Simulation summary

Formula	Symmetry	Case	observed	Theory	Mean atomic volume [Å3/atom]
Bi4Sn7Te13	P-1, triclinic	-	-	r²SCAN+rVV10	33.8
Sr2C3	I-43d, cubic	-	-	r²SCAN	18.2
monoclinic ErNiO3	-	-	volume = 10.52 Å³/atom (diffraction)	r²SCAN+U	10.4
TaIrSi	F-43m, cubic	-	TaIrSi (Pnma): volume = 14.64 Å³/atom (diffraction)	r²SCAN+rVV10	17.2
Y5In2O2	Imma, orthorhombic	-	-	r²SCAN	23.7
NaGeB6	Imma, orthorhombic	-	-	r²SCAN	9.7
Ru2OCl6	C2/m	-	-	HSE06+D3	20.8
BaCu2SnTe2Se2	P3121, trigonal	NSP calculation	-	r²SCAN+rVV10	29.0
KMgAl2P3	P63mc, hexagonal	-	-	HSE06	22.5
Rb2Ba2Mg7Ga4F24	P-3m1	-	-	r²SCAN	13.2
BaYbF4	I41/amd, tetragonal	-	-	r²SCAN	16.8
Ba2BiO2(AsO4)	Cmc21, orthorhombic	-	-	HSE06	19.2
PbLa2O5	Pnma	-	-	r²SCAN	17.1
Tl2GaSn(AsO4)3	P213, cubic	-	-	r²SCAN	14.2
ScSbS3	P21/m, monoclinic	-	-	r²SCAN+rVV10	25.5
AgInGa2As2S2	Pmm2, orthorhombic	-	-	HSE06	23.8
lambda-Ta2O5	Pbam, orthorhombic	-	Ta2O5 (Pmmm): volume = 12.73 Å³/atom (diffraction)	r²SCANh	12.2
orthorhombic Y2W3O12	Pbcn	-	-	r²SCAN+rVV10	20.5
(NO)(PF6)	R3	-	-	r²SCAN+rVV10	11.5
BeSiS3	P42/mnm, tetragonal	-	-	r²SCAN	18.9
Ag2PtO2	Immm, orthorhombic	-	-	HSE06+D3	13.5
In2Ga2GeSiAs3P	Cm, monoclinic	-	-	r²SCAN+rVV10	23.7
NbSn	P6/mmm, hexagonal	-	-	r²SCAN	23.4
Bi2O3F	Amm2, orthorhombic	-	-	r²SCAN+rVV10	16.5
NaBi2SbO6	Pa-3, cubic	-	-	r²SCAN+U	15.3
KBiTiVO6	Pma2, orthorhombic	-	-	r²SCAN	13.2
MgW6O12	R-3, rhombohedral	-	-	r²SCANh	11.9
Mg2ScO3	P-3m1	-	-	r²SCAN	9.9
Nd2AlO3	Immm, orthorhombic	-	-	PBEsol	13.7
SrCuF4	I4/mcm, tetragonal	-	volume = 14.16 Å³/atom (diffraction)	r²SCAN+U	14.1
PbY4Ni3O14	R-3m, rhombohedral	-	-	r²SCAN+U	11.5
orthorhombic WO2	Pnma, orthorhombic	-	WO2 (P21/c): volume = 11.09 Å³/atom (diffraction)	r²SCAN	10.9